Calculated properties

Measurements on BiTe (P-3m1) find a highest zone-centre phonon of 128 cm⁻¹ (film, Raman at room temperature). According to LDA, BiTe in Fm-3m (remark: without LO-TO splitting) has a highest zone-center phonon of 105 cm⁻¹.
At the r²SCAN level, Y₃Ru₂Au in P4/mmm (+1.5% uniaxial strain along [100]) (remark: without LO-TO splitting) shows a highest zone-center phonon of 215 cm⁻¹.
According to HSE06, In₂AlBAs₄ in Amm2 (remark: without LO-TO splitting) has a highest zone-center phonon of 540 cm⁻¹.
According to MACE-MPA-0 (machine-learned potential), potassium tellurite (K₂TeO₃) in P321 (remark: without LO-TO splitting) has a highest zone-center phonon of 722 cm⁻¹.
At the r²SCAN level, InGaAl3N5 in R3m (+3% biaxial strain in the (0001) plane) (remark: without LO-TO splitting) shows a highest zone-center phonon of 833 cm⁻¹.
According to LDA, BaSbAsO₆ in P312 (at 16 GPa) (remark: without LO-TO splitting) has a highest zone-center phonon of 761 cm⁻¹.
At the SevenNet-0 (machine-learned potential) level, MgHfIrZn in F4̄3m (remark: without LO-TO splitting) shows a highest zone-center phonon of 228 cm⁻¹.
At the PBEsol level, AlGaN₂ in R3m (-1.6% biaxial strain in the (0001) plane) (remark: without LO-TO splitting) shows a highest zone-center phonon of 793 cm⁻¹.
According to PBEsol, In₅Al₂P₄As₃ in R3m (+1.6% biaxial strain in the (0001) plane) (remark: without LO-TO splitting) has a highest zone-center phonon of 424 cm⁻¹.
As measured, unstrained AgCNS (C2/c) has a highest zone-centre phonon of 2150 cm⁻¹ (powder, Raman). According to PBEsol, AgCNS in Pnnm (+1.5% biaxial strain in the (001) plane, other dimensions held) (remark: without LO-TO splitting) has a highest zone-center phonon of 2148 cm⁻¹.
According to PET-MAD-S 1.6 (machine-learned potential), HgZnSe₂ in Cm (at 1 GPa) (remark: without LO-TO splitting) has a highest zone-center phonon of 219 cm⁻¹.
According to PBEsol, Sr2SnTe3 in Immm (remark: without LO-TO splitting) has a highest zone-center phonon of 140 cm⁻¹.
At the GAM level, CdHg₂ZnTe₄ in P4̄m2 (-1% biaxial strain in the (110) plane) (remark: without LO-TO splitting) shows a highest zone-center phonon of 149 cm⁻¹.
At the PET-OMAD-S (machine-learned potential) level, ScAgTe2 in P-3m1 (remark: without LO-TO splitting) shows a highest zone-center phonon of 229 cm⁻¹.
At the PET-MAD-S 1.6+D3(BJ) (machine-learned potential) level, RbAsTe2 in R3m (remark: without LO-TO splitting) shows a highest zone-center phonon of 187 cm⁻¹.
According to PBEsol, A15 V3Pd in Pm-3n (remark: without LO-TO splitting) has a highest zone-center phonon of 265 cm⁻¹.
At the SOGGA level, CuAu in P6/mmm (remark: without LO-TO splitting) shows a highest zone-center phonon of 260 cm⁻¹.
At the PBEsol level, LaCoBN in P4/nmm (remark: without LO-TO splitting) shows a highest zone-center phonon of 925 cm⁻¹.
According to PBEsol, InGaAl₂N₄ in I4̄2m (-1.2% biaxial strain in the (001) plane) (remark: without LO-TO splitting) has a highest zone-center phonon of 673 cm⁻¹.
According to HSE06, Zr₂Se in P6₃/mmc (+1.5% biaxial strain in the (11-20) plane) (remark: without LO-TO splitting) has a highest zone-center phonon of 238 cm⁻¹.
According to PET-OMat-S (machine-learned potential), HgZnCdSe₃ in Cc (+2% uniaxial strain along [010]) (remark: without LO-TO splitting) has a highest zone-center phonon of 190 cm⁻¹.
At the r²SCAN level, MoN2 in P63/mmc (at 20 GPa) (remark: without LO-TO splitting) shows a highest zone-center phonon of 1226 cm⁻¹.
According to HSE12, RhPt in P4/nmm (remark: without LO-TO splitting) has a highest zone-center phonon of 250 cm⁻¹.
At the r²SCAN level, IrRhCdAl in F4̄3m (remark: without LO-TO splitting) shows a highest zone-center phonon of 257 cm⁻¹.
At the r²SCAN level, hafnium lead carbide MAX phase (-1.5% biaxial strain in the (0001) plane) (remark: without LO-TO splitting) shows a highest zone-center phonon of 600 cm⁻¹.
At the PET-MAD-S 1.6 (machine-learned potential) level, Ti₂WCu₆ in P6/mmm (remark: without LO-TO splitting) shows a highest zone-center phonon of 268 cm⁻¹.
According to PBEsol, chalcopyrite copper gallium telluride (-0.75% uniaxial strain along [001]) (remark: without LO-TO splitting) has a highest zone-center phonon of 206 cm⁻¹.
At the MACE-MPA-0 (machine-learned potential) level, ZnMg in R3̄m (remark: without LO-TO splitting) shows a highest zone-center phonon of 213 cm⁻¹.
At the HSE06 level, HfZrSi in P6₃/mmc (remark: without LO-TO splitting) shows a highest zone-center phonon of 329 cm⁻¹.
At the SOGGA level, RhPdCuAl in F4̄3m (at 3 GPa) (remark: without LO-TO splitting) shows a highest zone-center phonon of 309 cm⁻¹.
At the PBEsol level, Ba₂CaPbSe₄ in P2/m (on the lattice of Ba2CaPbTe4) (remark: without LO-TO splitting) shows a highest zone-center phonon of 141 cm⁻¹.
According to r²SCAN, Tl₃InP₂As₂ in C2 (remark: without LO-TO splitting) has a highest zone-center phonon of 304 cm⁻¹.